DFT results

| formula | space group | case | functional | remark | net magnetization [μ_B/atom] | observed |
|---|---|---|---|---|---|---|
| TaMnB2 | Amm2 | +1.5% biaxial strain in the (010) plane, other dimensions held | DFT-PBEsol | - | 0.46 | - |
| Cr3V5Li4O16 | Cm | - | PBE+U | - | 0.54 | - |
| PdCo7Fe2 | P3m1 | - | DFT-PBE | - | 1.66 | - |
| NiAs-type CrTe | P63/mmc | shear strain of +0.75% between the [11-20] and [0001] directions | DFT-PBE | - | 1.92 | unstrained CrTe (P63/mmc): saturation moment per atom = 1.2 μB (extrapolated to 0 K) |
| Fe3Co2Ni7 | Amm2 | -1% uniaxial strain along [001] | DFT-PBEsol | - | 1.30 | - |
| VCr4CuS8 | F-43m | biaxial ε∥ = -3%, (001) plane | DFT-PBE | not the ground state | 0.71 | - |
| Cu2CdMgO4 | Pm | 62% unlike-species pairs, Pm ordering | WC | - | 0.00 | - |
| CoPtFeMn | Pmmm | biaxial ε∥ = -0.5%, (100) plane | DFT-PBEsol | - | 0.00 | - |
| HfFe2SrO6 | R3 | biaxial ε∥ = +2%, (0001) plane | DFT-r2SCAN | - | 0.00 | - |
| FeAuCoGe2 | Pmma | - | DFT-PBE | - | 0.00 | - |
| Ti3Se4 | C2/m | - | vdW-DF-cx | - | 0.13 | - |
| NdLaBr4 | - | sheet, +6% biaxial strain in its plane | DFT-PBEsol | - | 0.70 | - |
| MoVCl6 | P-31m | +2% biaxial strain parallel to (10-10), zero out-of-plane strain | rVV10 | - | 0.50 | - |
| MnS | P63/mmc | uniaxial strain ε = -0.8% along [11-20] | HSE03 | - | 0.00 | - |
| Ni7FeMn6 | P4/mmm | biaxial ε∥ = -4.5%, (001) plane | PW91 | - | 2.15 | - |
| PdFe | R-3m | biaxial ε∥ = -2%, (0001) plane | DFT-PBE | - | 1.57 | unstrained PdFe (alloy, Fm-3m): saturation moment per atom = 1.685 μB (magnetic induction) |
| Heusler GaMnCo2 | Fm-3m | at p = 8 GPa | DFT-PBEsol | - | 1.01 | GaMnCo2 (cubic Heusler, Fm-3m) at ambient pressure: saturation moment per atom = 1 μB |
| CuPtMnCo2Al5 | Pm | - | TPSS | - | 0.20 | - |
| AlFeLa2O6 | P4/mmm | - | DFT-r2SCAN | - | 0.23 | - |
| Heusler Co2MnSi | Fm-3m | at p = 7.5 GPa | DFT-r2SCAN | - | 1.25 | Co2MnSi (L2_1 Heusler, Fm-3m) at ambient pressure: saturation moment per atom = 1.242 μB (5 K, SQUID magnetometry) |
| Al3Mn4C2 | P4/mmm | - | DFT-PBE | - | 0.22 | - |
| VWZr2O8 | Cmmm | -1.5% biaxial strain parallel to (001), zero out-of-plane strain | DFT-HSE06 | - | 0.25 | - |
| Fe3CoNi | Fmm2 | -3.6% biaxial strain in the (100) plane | DFT-PBE | - | 1.99 | - |
| Ni5Lu | P6/mmm | biaxial ε∥ = -2.4%, (11-20) plane | DFT-PBEsol | - | 0.18 | - |